| Crystal | Symmetry | Case | Theory | Remark | Result | observed |
|---|---|---|---|---|---|---|
| Lu2IrAgBi2 | R3m | Co substituting for Ir, 1 in 4 | PBE | - | lattice constant a 4.736 Å; lattice constant c 23.16 Å; mean distance from the doped site to its 8 nearest neighbours 2.800 Å; change in volume per atom -1.326 % | - |
| In2SeS2 | Cc | Cl substituting for Se, 12.5% Cl | PBEsol | - | lattice constant a 12.20 Å; lattice constant b 7.033 Å; lattice constant c 7.386 Å; mean distance from the doped site to its 3 nearest neighbours 2.852 Å; change in volume per atom -0.337 % | - |
| W2Ta2S3Te3Se2 | P3m1 | - | rVV10 | - | lattice constant a 3.454 Å; lattice constant c 26.55 Å | - |
| Ru | - | thin film exposing the (001) face, around 9 Å in thickness | PBEsol | - | lattice constant a 2.666 Å; mean distance to the nearest neighbour 2.608 Å; height between the outermost atoms 7.371 Å | - |
| RuO2 | P42/mnm | F substituting for O, 25% F | PBEsol | - | lattice constant a 4.578 Å; lattice constant c 3.084 Å; mean distance from the doped site to its 3 nearest neighbours 2.125 Å; change in volume per atom 4.547 % | - |
| NbS₂Se₂W | Cm | - | PBE+D3(BJ) | - | lattice constant a 12.20 Å; lattice constant b 3.296 Å; lattice constant c 5.720 Å; density 7.294 g/cm³; mean distance to the nearest neighbour 2.460 Å; β of the conventional cell 98.96 ° | - |
| C₅Si₄Sn | P3m1 | - | PBEsol | - | lattice constant a 3.175 Å; lattice constant c 13.07 Å | - |
| Bi₃S₂Sb₃Se₄ | P3m1 | - | r2SCAN+D3(BJ) | - | lattice constant a 4.096 Å; lattice constant c 23.14 Å | - |
| HfNbS₄ (hafnium niobium sulfide) | P3̄m1 | vanadium dopant on a Nb site, on 1 of 4 sublattice sites | PBE+D3(BJ) | doubtful | lattice constant a 3.471 Å; lattice constant c 11.40 Å; mean distance from the doped site to its 6 nearest neighbours 2.441 Å; change in volume per atom -0.444 % | - |
| Ge₂Si | Pmn2₁ | Sn dopant on a Ge site (SnGe) (next to 3 Ge and 1 Si), on 1 of 16 sublattice sites | LDA | - | lattice constant a 3.953 Å; lattice constant b 11.86 Å; lattice constant c 5.566 Å; mean distance from the doped site to its 4 nearest neighbours 2.547 Å; change in volume per atom 1.865 % | - |
| BInP₂ | P4̄m2 | - | PBE | - | lattice constant a 3.593 Å; lattice constant c 5.600 Å; density 4.309 g/cm³; mean distance to the nearest neighbour 2.188 Å; mean distance from P to its 2 nearest neighbours 2.082 Å | - |
| LaIrSi3 | I4mm | - | r2SCAN | - | lattice constant a 4.287 Å; lattice constant c 9.866 Å | a = 4.282, c = 9.838 Å (diffraction) |
| Ru₂NiAl₃ intermetallic | Cmmm | ε_biaxial = +0.75%, strain plane (001) | PBEsol | - | lattice constant a 4.130 Å; lattice constant b 12.43 Å; lattice constant c 3.003 Å | - |
| CaAuAs (calcium gold arsenide) | P6₃/mmc | La dopant on a Ca site (LaCa), dopant: La, 25% | r2SCAN | - | lattice constant a 4.415 Å; lattice constant c 8.124 Å; mean distance from the doped site to its 12 nearest neighbours 3.290 Å; change in volume per atom 1.865 % | - |
| RhPb₂ intermetallic | I4/mcm | - | PBE | - | lattice constant a 6.802 Å; lattice constant c 5.921 Å; density 12.54 g/cm³; mean distance to the nearest neighbour 2.939 Å; shortest distance between two atoms 2.939 Å | a = 6.664, c = 5.865 Å (C16 type) |
| B1 HNa | - | - | PBE | - | lattice constant a 4.829 Å; density 1.415 g/cm³; mean distance to the nearest neighbour 2.415 Å; mean distance from Na to its 6 nearest neighbours 2.415 Å | a = 4.89 Å (rock salt), density 1.363 g/cm³ (rock-salt) |
| AsBrNaY | P4/mmm | - | PBEsol | - | lattice constant a 4.044 Å; lattice constant c 5.974 Å | - |
| NiAl₃ intermetallic | P2₁/m | - | PBEsol | - | lattice constant a 6.320 Å; lattice constant b 2.852 Å; lattice constant c 6.587 Å; density 4.089 g/cm³; mean distance to the nearest neighbour 2.518 Å; β of the conventional cell 107.3 ° | NiAl3 (ε, Pnma): density 3.95 g/cm³ |
| Ca₂PbF₆ (calcium lead fluoride) | P3̄m1 | - | PBE | - | lattice constant a 4.017 Å; lattice constant c 9.840 Å; density 4.846 g/cm³; mean distance to the nearest neighbour 2.387 Å; shortest distance between two atoms 2.330 Å | - |
| sulvanite-type Cu₃S₄Ta | - | - | r2SCAN | - | lattice constant a 5.498 Å | a = 5.519 Å (powder, X-ray diffraction) |
| rock-salt ZrN | Fm-3m | C substituting for N, 1 in 16 | PBE | - | lattice constant a 4.592 Å; mean distance from the doped site to its 6 nearest neighbours 2.282 Å; change in volume per atom 0.488 % | - |
| CeFeNiSi (cerium iron nickel silicide) | Cmcm | - | PBE | - | lattice constant a 3.979 Å; lattice constant b 16.48 Å; lattice constant c 3.983 Å; density 7.192 g/cm³; mean distance to the nearest neighbour 2.480 Å; shortest distance between two atoms 2.273 Å | - |
| Mg₄SSeTe₂ | Amm2 | I dopant on a S site (IS), on 1 of 4 sublattice sites | PBEsol | - | lattice constant a 8.810 Å; lattice constant b 8.737 Å; lattice constant c 12.30 Å; mean distance from the doped site to its 4 nearest neighbours 3.008 Å; change in volume per atom 3.781 % | - |
| Ge₅Si₇ | Cm | Al dopant on a Si site (AlSi) (site 2 of 7), dopant: Al, 14.3% | PBEsol | - | lattice constant a 13.16 Å; lattice constant b 3.911 Å; lattice constant c 11.19 Å; mean distance from the doped site to its 4 nearest neighbours 2.475 Å; change in volume per atom 2.072 % | - |
| Li₂InFeO₄ (lithium indium iron oxide) | F222 | - | PBE | - | lattice constant a 5.989 Å; lattice constant b 5.991 Å; lattice constant c 9.236 Å | - |
| MgO₃Si | C2/m | Al dopant on a Mg site (AlMg), on 1 of 6 sublattice sites | PBE | - | lattice constant a 11.13 Å; lattice constant b 2.865 Å; lattice constant c 6.301 Å; mean distance from the doped site to its 6 nearest neighbours 2.194 Å; change in volume per atom 2.451 % | - |
| PtAl intermetallic | - | thin film exposing the (001) face, around 7 Å in thickness | PBEsol | - | lattice constant a 4.868 Å; lattice constant b 4.868 Å; mean distance to the nearest neighbour 2.523 Å; height between the outermost atoms 5.564 Å | - |
| InGa2Al3N6 | Cm | - | r2SCAN | - | lattice constant a 11.79 Å; lattice constant b 3.195 Å; lattice constant c 7.596 Å | - |
| chalcopyrite CuGaSe₂ | I4̄2d | - | LDA | - | lattice constant a 5.524 Å; lattice constant c 11.00 Å | a = 5.618 Å |
| Cu2ZnSnS4 | I-4 | Cl substituting for S, 6.25% Cl | PBEsol | - | lattice constant a 5.402 Å; lattice constant c 10.85 Å; mean distance from the doped site to its 4 nearest neighbours 2.578 Å; change in volume per atom 1.470 % | - |
| Na₂BaSnO₄ (sodium barium tin oxide) | P1̄ | - | PBEsol | - | lattice constant a 3.356 Å; lattice constant b 5.867 Å; lattice constant c 6.582 Å; density 4.912 g/cm³; mean distance to the nearest neighbour 2.229 Å; mean distance from Na to its 5 nearest neighbours 2.408 Å | - |
| Y₂CdS₄ (yttrium cadmium sulfide) | I4₁/amd | Tl dopant on a Cd site (TlCd), on 1 of 4 sublattice sites | r2SCAN | - | lattice constant a 8.006 Å; lattice constant c 11.28 Å; mean distance from the doped site to its 4 nearest neighbours 2.701 Å; change in volume per atom 1.627 % | - |